First-principles data

PBE predicts that Sr2CrNbO6 (Fm-3m) has a volume of 12.4 A^3/atom.
r²SCAN gives InBF4 (F-43m) a net magnetization of 0.00 Bohr magnetons per atom.
r²SCAN predicts that AlP (P6cc) (NM calculation) has a mass per unit volume of 1.90 g cm⁻³ and an E_coh per atom of 4.08 eV per atom. Experimentally, AlP (F-43m) has a cohesive energy of 4.31 eV per atom (with the zero-point energy taken out). Experimentally, AlP (cubic, F-43m) has a density of 2.4 g/cm³ (300 K).
HSE06 predicts that Cs2Pb2Si2O7 (P-3m1) has a calculated direct band gap of 4.50 eV.